{"formula": "Zn6MoWN8", "sg": "Pm", "case": "(010) in-plane biaxial strain of +1.5%", "xc": "HSE06@PBE", "theoretical band gap [eV]": 3.7}
{"formula": "Al2AsSb", "sg": "P3m1", "case": "(0001) in-plane biaxial strain of -2%", "xc": "GW (G0W0 from PBE)", "theoretical band gap [eV]": 1.0}
{"formula": "CdSnO3", "sg": "R32", "case": "+3% biaxial strain in the (11-20) plane, other dimensions held", "xc": "PBE0@PBE", "theoretical band gap [eV]": 2.3, "expt.": "unstrained CdSnO3 (Pnma): optical gap = 3.0 eV (at an unstated temperature)"}
{"formula": "MoSSe", "case": "2D sheet", "xc": "HSE06", "theoretical band gap [eV]": 2.2}